Formula & Space group & Case & Method & Remark & Result & measured \\
\hline
CaO₄Ru & I4₁/amd & La on the Ca site, 1/6 substitution & TASK & doubtful & net spin moment of the cell 0.086 μB; largest spin moment on one atom 1.118 μB & - \\
barium disulfide (BaS₂) & C2/c & (010) face, slab thickness = 4.7 Å & HSE06@PBE & - & calculated band gap 3.1 eV & BaS2 (C2/c): band gap = 2.72 eV (nanostructure, diffuse reflectance) \\